Task: estimate the PBE+D3(BJ) result for MoVS4 in P-3m1.
Answer: ΔEf -1.01 eV per atom

Task: estimate the GGA-PBE result for WIr in P4/mmm.
Answer: ΔEf -0.29 eV per atom

Task: estimate the GGA-PBE result for YScGaN3 in P3m1 (remark: doubtful: it includes the strain energy of another functional's geometry).
Answer: ΔEf -1.13 eV per atom

Q: What does GGA-PBEsol give for Pt2PdIrSi4 in Pm?
A: The ΔEf is -0.74 eV per atom.

Q: What does GGA-PBEsol give for Sr3NiIrO6 in R-3c?
A: The ΔEf is -1.98 eV per atom.

Task: estimate the r²SCAN+rVV10 result for MnAsTe3 in C2/m (remark: doubtful: it includes the strain energy of another functional's geometry).
Answer: ΔEf -0.13 eV per atom

Q: What does SCAN give for Fe4AsP in P4mm (remark: doubtful: it includes the strain energy of another functional's geometry)?
A: The ΔEf is -0.15 eV per atom.

Task: estimate the AM05 result for RuCo3Si8 in C2/m (remark: doubtful: it includes the strain energy of another functional's geometry).
Answer: ΔEf -0.54 eV per atom

Q: What does rSCAN give for Ni3ZnSi in Pm-3m (remark: doubtful: it includes the strain energy of another functional's geometry)?
A: The ΔEf is 0.36 eV per atom.

Q: What does DFT-LDA give for BePbSTe in R3m?
A: The ΔEf is -0.51 eV per atom.

Q: What does r²SCAN give for HfTi2VO8 in Pm?
A: The ΔEf is -3.22 eV per atom.

Task: estimate the GGA-PBE result for CuAlO2 in R3m.
Answer: ΔEf -1.65 eV per atom

Task: estimate the GGA-PBE result for HfTiVN3 in P-3m1 (P-3m1 order with 0% unlike pairs) (remark: doubtful: it includes the strain energy of another functional's geometry).
Answer: ΔEf -1.56 eV per atom

Task: estimate the GGA-PBEsol result for PdNiSi in F-43m.
Answer: ΔEf -0.21 eV per atom

Task: estimate the LAK result for LiAg2Sn in Pm-3m (remark: doubtful: it includes the strain energy of another functional's geometry).
Answer: ΔEf -0.01 eV per atom

Q: What does GGA-PBE give for HgBa2CuO4 in P4/mmm (remark: doubtful: it includes the strain energy of another functional's geometry)?
A: The ΔEf is -1.61 eV per atom.

Task: estimate the PBE+U result for CdZn3Cr4O12 in Im-3.
Answer: ΔEf -1.78 eV per atom

Q: What does PET-MAD-S 1.6+D3(BJ) (machine-learned potential) give for Al3PAs2 in Cm?
A: The ΔEf is -0.63 eV per atom.

Q: What does PBE+U give for Ca2WVO6 in P21/c?
A: The ΔEf is -2.84 eV per atom.

Task: estimate the GGA-PBE result for InGaSb2 in F-43m (remark: doubtful: it includes the strain energy of another functional's geometry).
Answer: ΔEf -0.11 eV per atom

Task: estimate the GGA-PBEsol result for NaNiVO4 in Cmcm.
Answer: ΔEf -1.77 eV per atom

Q: What does PET-OMat-S (machine-learned potential) give for Sc2CN in R-3m?
A: The ΔEf is -1.06 eV per atom.

Q: What does vdW-DF2 give for Y2Ta2O9 in C2/m?
A: The ΔEf is -3.18 eV per atom.

Q: What does PBE+U give for InVO4 in Cmcm?
A: The ΔEf is -2.22 eV per atom.

Task: estimate the PET-OMat-S (machine-learned potential) result for GaYN2 in P-4m2.
Answer: ΔEf -0.85 eV per atom

Q: What does PBE+D3(BJ) give for AgGaS2 in P-6m2?
A: The ΔEf is -0.15 eV per atom.
Experiment gives AgGaS2 (I-42d) a formation enthalpy of -302.8 kJ/mol (298 K, EMF).

Task: estimate the GGA-PBE result for a 2D form of SnSSe.
Answer: ΔEf -0.01 eV per atom

Q: What does GGA-PBE give for inverse perovskite Sc3InN?
A: The ΔEf is -1.13 eV per atom.

Q: What does MACE-MPA-0 (machine-learned potential) give for TiW3 in R-3m?
A: The ΔEf is -0.07 eV per atom.

Q: What does GGA-PBEsol give for CsPbCl2Br in P4/mmm?
A: The ΔEf is -1.49 eV per atom.

Task: estimate the PET-MAD-S 1.6 (machine-learned potential) result for PtAs2 in P-3m1 (remark: doubtful: it includes the strain energy of another functional's geometry).
Answer: ΔEf -0.20 eV per atom
As measured, PtAs2 (Pa-3) has a formation enthalpy of -175.7 kJ/mol (powder, 298 K, torsion effusion decomposition pressures).

Q: What does PBE+U give for Sr3V2IrO9 in C2/c?
A: The ΔEf is -2.61 eV per atom.